Relaxed structures from a DFT study of interstitial Ni in ZrSiO4 (I41/amd)

They can include metastable forms and reference structures, such as a clean host or a free molecule. Learned potentials proposed many of the starting structures, and made any amorphous part.

A periodic cell (NiO64Si16Zr16, charge +1, atomic moments summing to 1 μB), relaxed in r2SCAN with forces of up to 0.18 eV/Å left:
97
Lattice="6.6226 -6.6226 5.988 6.6226 6.6226 5.988 -6.6226 -6.6226 5.988" pbc="T T T"
Ni 1.652 0.184 1.501
O -1.227 -1.704 2.676
O 1.22 -1.663 2.675
Si -0.012 -1.666 3.751
Zr 3.345 1.678 3.778
O 3.309 -0.44 4.148
O 3.322 -2.879 4.179
O 0.018 -2.878 4.824
O -0.021 -0.433 4.805
Zr 0.024 -4.968 5.237
Si 3.309 -1.646 5.244
O -2.057 -4.887 5.621
O -4.516 -5.002 5.724
O 2.093 -4.976 5.67
O 4.521 -4.958 5.658
O 2.092 1.647 5.653
O 4.528 1.657 5.673
O 2.086 -1.645 6.31
O 4.532 -1.641 6.31
Si 3.309 -4.966 6.744
Si -3.219 -4.891 6.721
Zr -0.002 -1.657 6.749
Zr 6.621 -1.644 6.738
Si 3.3 1.653 6.741
Zr 6.549 4.884 6.721
O 6.59 -3.732 7.149
O -0.017 -6.184 7.164
O 6.409 -6.172 7.205
O 0.003 -3.744 7.172
O 6.625 0.428 7.161
O 6.625 2.849 7.156
O -3.104 -6.173 7.776
O 3.324 -6.185 7.817
O -3.282 -3.732 7.834
O 3.305 -3.745 7.81
O 3.303 0.435 7.814
O 3.294 2.873 7.81
Zr 3.302 -8.276 8.246
Si -0.002 -4.966 8.237
Zr 3.308 -1.66 8.231
Si 6.625 1.637 8.238
Zr -3.242 -8.363 8.257
Si 6.527 -4.891 8.261
O -1.197 -8.299 8.668
O 1.229 -8.265 8.662
O 5.399 -1.664 8.665
O 7.838 -1.656 8.661
O -1.225 -1.641 8.672
O 1.221 -1.645 8.671
O -1.215 -4.958 9.322
O 1.215 -4.976 9.31
O 7.822 -4.999 9.262
O 5.403 1.649 9.296
O 7.845 1.649 9.307
O 5.364 -4.887 9.361
Si 0.021 -8.278 9.738
Zr 3.285 -4.968 9.746
Si 6.621 -1.658 9.736
Si -0.002 -1.646 9.738
Zr 9.927 1.642 9.744
Zr 3.319 1.655 9.716
O 3.285 -9.504 10.164
O 3.32 -7.061 10.163
O 3.29 -2.877 10.156
O 9.912 -2.876 10.166
O 3.328 -0.433 10.177
O 9.929 -0.437 10.166
O 0.016 -9.5 10.802
O 0 -7.058 10.805
O -0.015 -2.88 10.802
O 6.644 -2.881 10.806
O -0.001 -0.44 10.834
O 6.61 -0.438 10.808
Zr -0.038 -11.567 11.204
Si 3.309 -8.281 11.234
Zr 0.003 -4.979 11.223
Si 3.319 -1.667 11.231
Si 9.909 -1.656 11.233
Zr 6.607 -4.968 11.256
O 2.084 -4.973 11.663
O 4.525 -4.973 11.674
O 2.091 -8.279 12.308
O 4.531 -8.289 12.304
O 2.087 -1.668 12.306
O 4.535 -1.702 12.306
O 11.126 -1.678 12.303
O 8.7 -1.643 12.308
Si 3.305 -4.986 12.733
Zr 6.627 -1.653 12.726
O 6.627 -6.187 13.156
O 6.636 -3.748 13.16
O 3.303 -6.196 13.809
O 3.305 -3.773 13.814
Zr 3.309 -8.264 14.23
Si 6.629 -4.969 14.229
O 5.402 -4.965 15.298
O 7.837 -4.976 15.317

A periodic cell (NiO168Si42Zr42, charge +2, atomic moments summing to 1.9 μB), relaxed in r2SCAN:
253
Lattice="-13.2452 0 5.988 -6.6226 -13.2452 0 3.3113 3.3113 14.9701" pbc="T T T"
O -4.531 -8.288 0.333
Si -3.31 -4.955 0.745
O -6.725 -10.341 1.139
O -6.851 -12.801 1.191
O -9.92 -12.806 1.819
O -3.308 -6.172 1.82
O -3.315 -3.736 1.82
Si -6.756 -11.507 2.236
Si -6.625 -4.953 2.252
Zr -3.353 -1.654 2.256
O -7.843 -8.275 2.676
O -5.403 -8.288 2.662
O -1.216 -1.697 2.652
O -5.419 -1.645 2.677
O -12.029 -11.594 3.312
O -7.843 -4.955 3.327
O -5.404 -4.961 3.323
O -7.857 -11.508 3.385
Si -6.617 -8.282 3.742
Zr -3.314 -4.958 3.745
Si -6.639 -1.656 3.747
Zr -9.963 -11.577 3.752
Zr -9.934 -4.968 3.751
O -9.944 -9.498 4.167
O -9.938 -7.056 4.17
O -3.316 -7.051 4.166
O -9.988 -2.858 4.202
O -3.312 -2.866 4.162
O -3.295 -0.429 4.163
O -13.238 -9.509 4.811
O -6.579 -9.523 4.796
O -13.248 -7.075 4.811
O -6.622 -7.069 4.82
O -6.62 -2.873 4.822
O -6.639 -0.436 4.82
O -0.022 -0.404 4.795
Zr -13.22 -11.589 5.228
Si -9.935 -8.279 5.24
Zr -13.247 -5.011 5.221
Zr -6.618 -4.972 5.242
Si -3.294 -1.65 5.237
Zr -6.656 -11.585 5.29
Si -9.929 -1.626 5.251
O -15.324 -11.51 5.596
O -11.153 -11.598 5.668
O -8.721 -11.592 5.686
O -11.16 -4.977 5.67
O -8.715 -4.969 5.667
O -4.527 -4.964 5.664
O -2.089 -4.957 5.659
O -17.825 -11.719 5.917
O -15.337 -8.28 6.306
O -11.153 -8.283 6.314
O -8.709 -8.293 6.305
O -4.536 -8.266 6.317
O -8.716 -1.699 6.331
O -2.07 -1.659 6.301
O -4.514 -1.647 6.307
O -11.174 -1.517 6.337
Si -16.425 -11.508 6.745
Zr -13.243 -8.29 6.739
Zr -6.621 -8.269 6.742
Si -9.935 -4.996 6.733
Si -3.307 -4.965 6.736
Zr -13.395 -1.771 6.682
Zr -6.579 -1.664 6.728
Si -9.942 -11.598 6.753
O -13.249 -10.382 7.161
O -6.625 -10.375 7.163
O -13.248 -6.199 7.154
O -6.624 -6.185 7.162
O -13.229 -3.767 7.163
O -6.615 -3.746 7.163
O -6.639 0.43 7.163
O 0.004 0.44 7.163
Ni -11.59 0.129 7.484
O -9.942 -10.377 7.816
O -16.456 -10.342 7.842
O -9.929 -6.201 7.813
O -3.309 -6.184 7.811
O -9.949 -3.767 7.807
O -3.305 -3.745 7.808
O -9.706 0.443 7.791
O -3.311 0.426 7.815
Si -13.228 -11.597 8.238
Zr -9.934 -8.295 8.232
Zr -3.313 -8.271 8.236
Zr -16.551 -8.238 8.237
Si -13.242 -4.995 8.238
Si -6.619 -4.967 8.237
Zr -3.283 -1.661 8.239
Si -0.002 1.656 8.245
Zr -9.782 -1.771 8.289
O -12.003 -1.518 8.633
O -14.464 -8.273 8.659
O -12.026 -8.286 8.657
O -7.841 -8.282 8.655
O -5.402 -8.276 8.662
O -7.78 -1.684 8.673
O -5.366 -1.652 8.656
O -1.201 -1.656 8.652
O -18.601 -11.719 9.052
O -14.44 -11.586 9.329
O -12.014 -11.597 9.308
O -14.463 -4.966 9.303
O -12.017 -4.977 9.3
O -7.845 -4.957 9.303
O -5.402 -4.971 9.309
O -1.223 1.653 9.309
O 1.217 1.659 9.311
Si -13.244 -8.278 9.731
Si -6.624 -8.278 9.73
Zr -9.928 -5.011 9.747
Zr -3.309 -4.963 9.729
Si 0.016 -1.655 9.729
Si -13.248 -1.626 9.72
Zr -3.31 1.646 9.738
Zr -16.487 -11.555 9.765
Si -6.557 -1.658 9.751
O -9.899 -0.444 10.132
O -16.57 -9.49 10.166
O -9.935 -9.508 10.155
O -9.936 -7.073 10.155
O -3.287 -7.056 10.167
O -9.907 -2.882 10.16
O -3.299 -2.876 10.157
O -3.296 -0.44 10.16
O -13.248 -9.496 10.805
O -6.624 -9.496 10.805
O -13.243 -7.055 10.8
O -6.629 -7.058 10.804
O -13.19 -2.858 10.768
O -6.589 -2.877 10.814
O -6.597 -0.432 10.808
O 0.012 -0.436 10.801
Si -16.563 -8.263 11.235
Si -9.942 -8.292 11.228
Si -3.292 -8.277 11.234
Zr -13.242 -4.968 11.221
Zr -6.616 -4.967 11.231
Si -3.301 -1.658 11.232
Si -9.917 -1.647 11.232
Zr -6.603 1.661 11.243
Zr -0.011 1.655 11.226
O -17.782 -11.592 11.604
O -11.148 -4.968 11.645
O -2.086 -4.956 11.647
O -15.347 -11.58 11.655
O -8.712 -4.975 11.65
O -4.527 -4.963 11.652
O -4.531 1.654 11.654
O -2.096 1.657 11.655
O 2.082 1.661 11.653
O -15.341 -8.271 12.3
O -11.161 -8.282 12.298
O -8.723 -8.282 12.299
O -4.526 -8.273 12.297
O -4.521 -1.654 12.306
O -2.084 -1.658 12.305
O -11.148 -1.64 12.284
O -8.701 -1.649 12.301
Si -16.581 -11.585 12.719
Zr -13.249 -8.272 12.72
Zr -6.648 -8.273 12.712
Si -9.932 -4.966 12.725
Si -3.305 -4.952 12.718
Zr -13.23 -1.66 12.723
Zr -6.608 -1.655 12.736
Zr -0.002 -1.661 12.722
Si -3.314 1.658 12.728
O -6.646 -10.366 13.148
O -13.245 -6.18 13.142
O -6.622 -6.185 13.149
O -13.239 -3.743 13.134
O -6.626 -3.745 13.15
O -0.03 0.434 13.142
O -13.253 -10.367 13.151
O -6.63 0.441 13.151
O -16.586 -10.366 13.789
O -9.948 -10.367 13.797
O -9.937 -6.184 13.796
O -3.299 -6.179 13.786
O -9.932 -3.74 13.79
O -3.306 -3.741 13.8
O -9.957 0.44 13.787
O -3.319 0.44 13.8
Zr -9.943 -8.276 14.215
Zr -3.385 -8.243 14.188
Si -13.243 -4.961 14.215
Si -6.626 -4.964 14.222
Zr -9.923 -1.654 14.221
Zr -3.307 -1.643 14.223
Si -6.638 1.659 14.224
Si -0.064 1.654 14.205
O -14.47 -8.278 14.639
O -12.028 -8.275 14.641
O -7.857 -8.279 14.643
O -5.431 -8.27 14.624
O -12.014 -1.655 14.638
O -1.217 -1.652 14.645
O -7.838 -1.645 14.653
O -5.4 -1.647 14.654
O -14.461 -4.96 15.289
O -12.025 -4.961 15.29
O -7.843 -4.964 15.296
O -5.405 -4.956 15.293
O 1.159 1.631 15.281
O -7.857 1.657 15.297
O -5.423 1.658 15.302
O -1.256 1.664 15.299
Si -13.249 -8.277 15.704
Si -6.644 -8.275 15.714
Zr -9.934 -4.965 15.713
Zr -3.319 -4.925 15.715
Si -6.619 -1.648 15.726
Zr -9.943 1.658 15.717
Zr -3.339 1.659 15.717
O -9.937 -9.5 16.136
O -9.93 -7.056 16.134
O -9.931 -2.873 16.139
O -3.312 -2.861 16.149
O -9.93 -0.431 16.145
O -3.315 -0.425 16.149
O -16.538 -9.497 16.153
O -13.253 -9.493 16.788
O -13.248 -7.063 16.787
O -6.622 -7.06 16.791
O -13.236 -2.874 16.789
O -6.62 -2.867 16.799
O -6.626 -0.43 16.807
Si -9.93 -8.277 17.197
Zr -13.248 -4.958 17.206
Zr -6.627 -4.959 17.214
Si -9.932 -1.656 17.212
Zr -6.636 1.653 17.218
O -11.162 -4.984 17.641
O -8.717 -4.97 17.634
O -8.718 1.671 17.655
O -4.552 1.652 17.652
O -15.335 -8.284 18.337
O -11.15 -8.281 18.264
O -11.152 -1.664 18.287
O -8.717 -1.658 18.292
Zr -13.216 -8.274 18.66
Si -9.936 -4.981 18.705
Si -9.947 1.664 18.71
O -13.245 -3.758 19.133
O -13.29 -6.213 19.156
O -6.599 2.907 19.157
O -9.957 0.429 19.781
O -9.966 2.866 19.81
Si -13.252 -4.972 20.209
O -12.02 -1.643 20.635

A periodic cell (NiO168Si42Zr42), relaxed in r2SCAN with forces of up to 0.13 eV/Å left:
253
Lattice="-13.2452 0 5.988 -6.6226 -13.2452 0 3.3113 3.3113 14.9701" pbc="T T T"
O -4.529 -8.274 0.315
Si -3.315 -4.96 0.745
O -6.85 -12.807 1.178
O -6.616 -10.365 1.162
O -9.927 -12.806 1.812
O -3.314 -6.179 1.818
O -3.317 -3.743 1.821
Si -6.624 -4.963 2.245
Zr -3.322 -1.651 2.243
Si -6.581 -11.558 2.271
O -7.84 -8.276 2.67
O -5.403 -8.279 2.678
O -5.409 -1.652 2.671
O -1.233 -1.688 2.671
O -12.014 -11.59 3.312
O -7.827 -11.568 3.329
O -7.844 -4.962 3.316
O -5.404 -4.96 3.317
O -5.423 -11.422 3.436
Zr -9.919 -11.584 3.736
Si -6.626 -8.269 3.749
Zr -9.933 -4.969 3.74
Zr -3.315 -4.96 3.742
Si -6.628 -1.653 3.744
O -9.931 -9.496 4.166
O -9.936 -7.059 4.168
O -3.315 -7.049 4.17
O -9.925 -2.876 4.158
O -3.319 -2.872 4.168
O -3.312 -0.433 4.163
O -13.242 -9.5 4.809
O -6.651 -9.468 4.845
O -13.245 -7.064 4.81
O -6.622 -7.042 4.813
O -6.625 -2.873 4.814
O -6.625 -0.434 4.816
O 0.015 -0.438 4.792
Zr -13.241 -11.589 5.233
Si -9.935 -8.279 5.24
Zr -13.25 -4.987 5.233
Zr -6.623 -4.963 5.239
Si -9.924 -1.665 5.237
Si -3.311 -1.65 5.237
Zr -6.63 -11.575 5.255
O -17.731 -11.387 5.552
O -15.325 -11.559 5.654
O -11.155 -11.59 5.664
O -8.722 -11.589 5.664
O -11.156 -4.97 5.667
O -8.716 -4.974 5.663
O -4.533 -4.96 5.665
O -2.094 -4.964 5.664
O -15.336 -8.273 6.31
O -11.158 -8.286 6.31
O -8.721 -8.273 6.319
O -4.533 -8.27 6.316
O -11.151 -1.733 6.314
O -8.712 -1.67 6.317
O -4.531 -1.651 6.31
O -2.092 -1.646 6.309
Si -9.938 -11.591 6.737
Si -16.565 -11.513 6.702
Zr -13.246 -8.29 6.734
Zr -6.629 -8.269 6.736
Si -9.934 -4.985 6.736
Si -3.313 -4.963 6.736
Zr -13.302 -1.729 6.715
Zr -6.619 -1.654 6.737
O -13.27 -3.793 7.143
O -13.245 -10.373 7.162
O -6.625 -10.366 7.171
O -13.245 -6.211 7.163
O -6.626 -6.181 7.162
O -6.624 -3.744 7.163
O -6.623 0.434 7.163
O 0.001 0.435 7.165
Ni -11.643 0.141 7.382
O -9.935 -10.373 7.811
O -16.547 -10.345 7.826
O -9.939 -6.203 7.808
O -3.313 -6.181 7.81
O -9.914 -3.778 7.823
O -3.31 -3.743 7.808
O -3.312 0.435 7.81
O -9.817 0.463 7.782
Si -13.245 -11.592 8.234
Zr -16.559 -8.263 8.238
Zr -9.938 -8.286 8.234
Zr -3.314 -8.272 8.233
Si -13.249 -4.993 8.236
Si -6.623 -4.963 8.235
Zr -3.306 -1.655 8.233
Si -0.001 1.654 8.237
Zr -9.904 -1.716 8.255
O -14.467 -8.279 8.659
O -12.027 -8.288 8.66
O -7.846 -8.276 8.661
O -5.407 -8.273 8.657
O -12.035 -1.781 8.669
O -7.826 -1.659 8.662
O -5.393 -1.654 8.659
O -1.217 -1.652 8.654
O -14.459 -11.586 9.313
O -12.025 -11.591 9.306
O -14.467 -4.979 9.308
O -12.028 -4.974 9.305
O -7.841 -4.971 9.309
O -5.403 -4.962 9.305
O -1.222 1.655 9.308
O 1.221 1.655 9.306
Si -13.247 -8.282 9.731
Si -6.625 -8.276 9.73
Zr -9.935 -4.983 9.736
Zr -3.309 -4.963 9.73
Si -13.26 -1.681 9.734
Si -6.608 -1.655 9.734
Si 0.003 -1.651 9.725
Zr -3.312 1.653 9.731
Zr -16.542 -11.565 9.76
O -3.316 -7.056 10.149
O -9.954 -0.436 10.138
O -16.542 -9.486 10.171
O -9.935 -9.503 10.156
O -9.936 -7.064 10.157
O -9.914 -2.884 10.166
O -3.308 -2.873 10.153
O -3.309 -0.434 10.155
O -13.248 -9.499 10.805
O -6.623 -9.496 10.801
O -13.246 -7.063 10.804
O -6.623 -7.056 10.803
O -13.27 -2.885 10.823
O -6.615 -2.874 10.805
O -6.614 -0.434 10.804
O 0.002 -0.432 10.798
Si -16.556 -8.263 11.236
Si -9.937 -8.284 11.229
Si -3.316 -8.278 11.218
Zr -13.249 -4.973 11.233
Zr -6.621 -4.965 11.229
Si -3.311 -1.654 11.226
Si -9.934 -1.648 11.224
Zr -6.616 1.657 11.23
Zr -0.005 1.659 11.225
O -4.531 -4.959 11.646
O 2.086 1.663 11.649
O -17.769 -11.595 11.676
O -15.334 -11.589 11.655
O -11.154 -4.969 11.651
O -8.714 -4.973 11.652
O -2.09 -4.962 11.65
O -4.533 1.656 11.651
O -2.095 1.658 11.652
O -15.337 -8.265 12.306
O -11.157 -8.28 12.299
O -8.717 -8.279 12.3
O -4.531 -8.275 12.297
O -11.152 -1.657 12.297
O -4.531 -1.653 12.298
O -2.092 -1.652 12.298
O -8.713 -1.639 12.295
Zr -13.247 -8.278 12.725
Zr -6.628 -8.272 12.722
Si -9.934 -4.968 12.723
Si -3.312 -4.958 12.719
Zr -13.245 -1.653 12.72
Zr -6.621 -1.653 12.726
Zr -0.003 -1.65 12.721
Si -9.925 1.656 12.738
Si -3.314 1.657 12.724
O -6.635 -10.365 13.146
O -13.245 -6.187 13.149
O -6.625 -6.18 13.145
O -6.624 -3.743 13.148
O -0.017 0.44 13.141
O -13.248 -10.369 13.151
O -13.243 -3.745 13.152
O -6.625 0.438 13.151
O -16.548 -10.367 13.802
O -9.941 -10.367 13.794
O -9.935 -6.186 13.796
O -3.326 -6.179 13.787
O -9.93 -3.746 13.792
O -3.31 -3.742 13.795
O -9.923 0.436 13.807
O -3.318 0.438 13.795
Zr -9.935 -8.277 14.221
Zr -3.322 -8.266 14.203
Si -13.244 -4.966 14.221
Si -6.621 -4.963 14.22
Zr -9.931 -1.657 14.222
Zr -3.313 -1.652 14.221
Si -6.627 1.657 14.224
Si -0.028 1.658 14.213
O -14.467 -8.279 14.646
O -12.026 -8.278 14.643
O -7.846 -8.274 14.645
O -5.415 -8.254 14.623
O -12.022 -1.653 14.643
O -7.842 -1.656 14.645
O -5.403 -1.653 14.646
O -1.224 -1.645 14.646
O -14.464 -4.966 15.292
O -12.023 -4.965 15.291
O -7.84 -4.965 15.293
O -5.401 -4.961 15.292
O 1.184 1.641 15.288
O -7.845 1.658 15.298
O -5.408 1.657 15.296
O -1.242 1.661 15.289
Si -13.246 -8.279 15.715
Si -6.621 -8.272 15.712
Zr -9.93 -4.966 15.715
Zr -3.309 -4.965 15.717
Si -6.623 -1.653 15.718
Zr -9.935 1.656 15.72
Zr -3.322 1.659 15.718
O -16.569 -9.498 16.136
O -9.932 -9.496 16.139
O -9.929 -7.057 16.139
O -9.929 -2.875 16.137
O -3.309 -2.872 16.143
O -9.936 -0.436 16.145
O -3.316 -0.431 16.144
O -13.245 -9.498 16.787
O -13.244 -7.055 16.782
O -6.614 -7.055 16.787
O -13.245 -2.869 16.786
O -6.621 -2.873 16.791
O -6.627 -0.433 16.789
Si -9.923 -8.277 17.212
Zr -13.241 -4.957 17.211
Zr -6.617 -4.967 17.214
Si -9.934 -1.658 17.213
Zr -6.627 1.66 17.217
O -11.145 -4.958 17.629
O -8.708 -4.969 17.637
O -8.717 1.652 17.639
O -4.537 1.663 17.643
O -15.339 -8.288 18.268
O -11.14 -8.277 18.284
O -11.155 -1.664 18.283
O -8.715 -1.66 18.287
Zr -13.232 -8.252 18.692
Si -9.93 -4.97 18.706
Si -9.938 1.656 18.708
O -13.206 -6.149 19.103
O -13.248 -3.727 19.136
O -6.638 2.886 19.159
O -9.957 0.423 19.768
O -9.928 2.869 19.786
Si -13.24 -4.952 20.202
O -12.03 -1.655 20.629

A periodic cell (NiO168Si42Zr42, charge -2), relaxed in r2SCAN with forces of up to 0.11 eV/Å left:
253
Lattice="-13.2452 0 5.988 -6.6226 -13.2452 0 3.3113 3.3113 14.9701" pbc="T T T"
O -4.515 -8.29 0.321
Si -3.31 -5.003 0.742
O -6.296 -12.793 0.981
O -6.642 -10.386 1.171
O -3.304 -6.218 1.817
O -3.307 -3.806 1.829
Si -6.626 -4.976 2.247
Zr -3.425 -1.732 2.245
Ni -1.829 0.248 2.195
Si -6.848 -11.622 2.308
O -5.381 -8.265 2.674
O -7.82 -8.245 2.717
O -5.482 -1.736 2.659
O -1.261 -1.639 2.671
O -5.456 -11.644 3.305
O -5.403 -4.956 3.318
O -7.845 -4.949 3.319
O -12.002 -11.557 3.357
O -7.707 -10.85 3.62
Zr -9.785 -11.569 3.724
Zr -9.931 -4.966 3.737
Zr -3.311 -4.979 3.744
Si -6.673 -1.659 3.749
Si -6.581 -8.249 3.773
O -9.966 -9.453 4.176
O -3.294 -7.057 4.177
O -9.926 -7.026 4.193
O -9.931 -2.875 4.152
O -3.351 -2.906 4.195
O -3.409 -0.458 4.174
O -13.234 -9.473 4.827
O -13.235 -7.043 4.821
O -6.622 -6.992 4.811
O -6.659 -2.867 4.83
O -6.633 -0.437 4.812
O -0.029 -0.394 4.843
O -6.366 -9.346 4.956
Zr -13.196 -11.577 5.228
Zr -6.619 -11.475 5.246
Zr -13.241 -4.954 5.248
Zr -6.623 -4.943 5.25
Si -9.928 -1.662 5.229
Si -3.348 -1.661 5.244
Si -9.921 -8.255 5.254
O -17.696 -11.503 5.6
O -15.292 -11.586 5.669
O -11.173 -11.592 5.726
O -8.712 -11.641 5.716
O -11.151 -4.957 5.67
O -4.528 -4.972 5.677
O -2.083 -4.963 5.667
O -8.71 -4.947 5.673
O -15.323 -8.278 6.313
O -11.136 -8.252 6.337
O -8.689 -8.273 6.317
O -11.142 -1.708 6.3
O -8.716 -1.651 6.308
O -4.551 -1.675 6.34
O -2.119 -1.651 6.312
O -4.465 -8.207 6.369
Si -16.531 -11.578 6.722
Zr -13.234 -8.27 6.745
Si -9.931 -4.956 6.741
Si -3.302 -4.961 6.741
Zr -13.222 -1.594 6.684
Zr -6.636 -1.633 6.747
Si -9.943 -11.601 6.759
Zr -6.576 -8.232 6.767
O -13.246 -10.349 7.174
O -6.63 -10.337 7.198
O -13.241 -6.172 7.171
O -6.613 -6.155 7.178
O -13.242 -3.73 7.156
O -6.619 -3.722 7.18
O -6.628 0.439 7.175
O -0.004 0.44 7.199
O -16.551 -10.37 7.811
O -9.923 -10.369 7.828
O -9.922 -6.175 7.816
O -3.28 -6.171 7.824
O -9.928 -3.741 7.819
O -3.307 -3.743 7.814
O -9.933 0.434 7.779
O -3.329 0.434 7.848
Si -13.267 -11.577 8.235
Si -6.635 -11.576 8.245
Zr -16.544 -8.291 8.239
Zr -9.913 -8.275 8.239
Zr -3.273 -8.266 8.242
Si -13.241 -4.94 8.232
Zr -3.324 -1.655 8.243
Zr -9.953 -1.644 8.227
Si -6.613 -4.94 8.25
O -14.451 -8.264 8.668
O -12.008 -8.261 8.668
O -7.829 -8.258 8.679
O -5.378 -8.258 8.684
O -5.412 -1.65 8.676
O -1.231 -1.657 8.657
O -12.042 -1.623 8.652
O -7.856 -1.649 8.666
O -14.487 -11.58 9.305
O -12.044 -11.577 9.311
O -14.459 -4.952 9.31
O -7.834 -4.951 9.319
O -5.39 -4.952 9.317
O -12.021 -4.944 9.308
O -1.23 1.665 9.323
O 1.214 1.673 9.309
Zr -16.643 -11.59 9.709
Zr -9.95 -11.587 9.742
Si -13.23 -8.258 9.737
Si -6.606 -8.269 9.749
Zr -9.927 -4.956 9.734
Zr -3.293 -4.962 9.736
Si -0.006 -1.655 9.722
Si -13.259 -1.584 9.727
Si -6.637 -1.649 9.738
O -9.944 -0.431 10.148
O -16.556 -9.492 10.171
O -9.919 -9.49 10.162
O -3.275 -7.055 10.153
O -9.917 -7.049 10.162
O -9.944 -2.868 10.156
O -3.309 -2.873 10.159
O -3.322 -0.435 10.171
O -13.226 -9.479 10.806
O -6.613 -9.498 10.807
O -13.224 -7.035 10.806
O -6.611 -7.043 10.81
O -6.633 -2.869 10.811
O -13.259 -2.832 10.784
O -6.631 -0.43 10.809
O -0.01 -0.435 10.79
Zr -13.27 -11.577 11.213
Si -16.528 -8.272 11.243
Si -9.912 -8.27 11.236
Si -3.283 -8.279 11.226
Zr -6.61 -4.965 11.245
Zr -13.24 -4.933 11.223
Si -3.316 -1.658 11.236
Si -9.944 -1.645 11.224
Zr -0.013 1.66 11.227
O 2.082 1.63 11.623
O -17.769 -11.571 11.653
O -15.334 -11.59 11.655
O -11.147 -4.958 11.653
O -8.708 -4.957 11.656
O -4.511 -4.965 11.652
O -2.074 -4.96 11.652
O -2.107 1.642 11.658
O -4.545 1.671 11.651
O -15.294 -8.279 12.3
O -11.13 -8.271 12.303
O -8.692 -8.274 12.305
O -4.514 -8.278 12.268
O -4.54 -1.669 12.301
O -2.094 -1.658 12.302
O -11.161 -1.644 12.298
O -8.723 -1.647 12.297
Si -16.551 -11.581 12.719
Zr -13.205 -8.263 12.731
Si -9.928 -4.962 12.728
Si -3.293 -4.965 12.73
Zr -6.628 -1.651 12.728
Zr 0 -1.662 12.715
Zr -13.264 -1.615 12.711
Si -3.329 1.65 12.728
Zr -6.59 -8.274 12.752
O -13.243 -10.362 13.144
O -6.658 -10.396 13.15
O -13.228 -6.167 13.148
O -6.603 -6.163 13.142
O -13.241 -3.728 13.138
O -6.629 0.44 13.145
O 0.016 0.415 13.12
O -6.608 -3.739 13.158
O -16.552 -10.361 13.793
O -9.924 -10.376 13.803
O -9.921 -6.181 13.799
O -3.284 -6.182 13.796
O -9.931 -3.74 13.794
O -3.306 -3.746 13.798
O -9.942 0.444 13.794
O -3.36 0.42 13.783
Zr -9.853 -8.277 14.24
Zr -3.254 -8.287 14.234
Si -6.609 -4.961 14.233
Si -13.229 -4.945 14.216
Zr -9.943 -1.654 14.219
Zr -3.318 -1.673 14.233
Si -0.018 1.618 14.213
Si -6.627 1.662 14.211
O -14.426 -8.266 14.645
O -11.985 -8.274 14.645
O -5.384 -8.282 14.572
O -7.77 -8.233 14.636
O -12.029 -1.655 14.644
O -7.85 -1.657 14.643
O -5.414 -1.663 14.644
O -1.218 -1.674 14.642
O -1.266 1.492 15.242
O -5.393 -4.972 15.311
O -14.448 -4.949 15.292
O -12.009 -4.949 15.289
O -7.837 -4.946 15.29
O 1.208 1.639 15.271
O -7.849 1.663 15.279
O -5.413 1.657 15.287
Si -13.203 -8.273 15.715
Zr -9.912 -4.966 15.723
Zr -3.302 -5.024 15.742
Si -6.631 -1.665 15.719
Zr -3.329 1.642 15.713
Zr -9.942 1.658 15.703
Si -6.518 -8.337 15.773
O -16.528 -9.497 16.135
O -9.9 -9.503 16.149
O -9.894 -7.058 16.145
O -9.935 -2.87 16.139
O -3.306 -2.885 16.15
O -3.339 -0.454 16.132
O -9.937 -0.437 16.134
O -7.038 -9.668 16.638
O -13.224 -9.498 16.781
O -13.212 -7.048 16.781
O -6.682 -7.05 16.783
O -13.245 -2.872 16.788
O -6.624 -2.876 16.797
O -6.633 -0.434 16.779
Si -9.874 -8.278 17.227
Zr -13.224 -4.965 17.212
Zr -6.602 -4.992 17.238
Si -9.932 -1.653 17.213
Zr -6.638 1.659 17.203
O -11.136 -4.956 17.64
O -8.707 -4.937 17.639
O -8.724 1.636 17.613
O -4.575 1.667 17.644
O -15.297 -8.278 18.267
O -11.124 -8.276 18.271
O -11.154 -1.653 18.282
O -8.714 -1.648 18.286
Zr -13.204 -8.268 18.707
Si -9.918 -4.951 18.717
Si -9.946 1.636 18.68
O -13.205 -6.169 19.117
O -13.235 -3.745 19.138
O -6.636 2.876 19.137
O -9.952 2.866 19.715
O -9.932 0.43 19.763
Si -13.23 -4.968 20.209
O -12.024 -1.671 20.629
